Computed values

At the GGA-PBE level, Li2PdI6 [I4/mmm] (at 1.5 GPa) shows a cell length a of 8.312 Å, a lattice parameter c of 8.784 Å, a mass density of 4.825 g/cm³, a mean distance to the closest neighbouring atom of 2.910 Å, a shortest I–neighbor distance in the first coordination shell of 2.690 Å and a longest I–X distance (X = first-shell neighbor) of 3.401 Å. At the GGA-PBEsol level, β′-AgZn [Pm-3m] shows an electronic density of states near the Fermi level (within about 0.2 eV) of 0.243 states/eV per atom and a mean magnitude of the group velocity on the Fermi surface of 14.65 10⁵ m/s. According to GGA-PBEsol, an ultrathin sheet of WSSe (remark: doubtful) has a work function of 4.84 eV. In experiments on unstrained AlN (P63mc), the electronic permittivity is 4.6. In experiments on unstrained AlN (wurtzite, P63mc), the refractive index is 2.2 (300 K). At the GGA-PBE level, wurtzite AlN ([11-20] axis strained by +3.6%, remaining dimensions unchanged) shows a lowest optical phonon frequency at Γ (imaginary shown as negative) of 237.2 cm^-1, a ⟨ε∞⟩ of 4.626 and a mean long-wavelength refractive index of 2.151. According to rev-vdW-DF2, CdCl2-type NiCl2 [R-3m] has a lowest optical phonon frequency at Γ (imaginary shown as negative) of 167.8 cm^-1. At the GGA-PBE level, Zr3TiO6Se2 [No. 6] (P = 6 GPa) shows a mean atomic volume of 14.5 A^3/atom. When CuInTe2 (I-42d) is measured, the volume is 29.33 Å³/atom (diffraction). According to GGA-PBEsol, CuInTe2 [No. 123] has a mean atomic volume of 24.5 A^3/atom. At the GGA-PBEsol level, Ag2SnTe3 [No. 9] shows a mean atomic volume of 32.3 A^3/atom. According to GGA-PBEsol, CsPbBr2Cl [No. 123] (biaxial ε∥ = -0.8%, (100) plane) has a mean atomic volume of 38.4 A^3/atom. According to GGA-PBEsol, InAlO3 [No. 8] (biaxial ε∥ = -3%, (001) plane) has a mean atomic volume of 10.7 A^3/atom. At the SevenNet-0 (machine-learned potential) level, ZnSnN2 [No. 160] (biaxial ε∥ = +1.5%, (11-20) plane) shows an E_strain of 4.759 meV/atom and a mean in-plane normal stress in the tension-positive convention of 3.549 GPa. At the r2SCAN meta-GGA level, Mg2VO4 [Fd-3m] (spins alternating (001) planes) (remark: doubtful: the average over energy may be far from the value at the Fermi level itself, and can even change the other way) shows an electronic density of states near the Fermi level (within about 0.4 eV) of 0.383 states/eV per atom.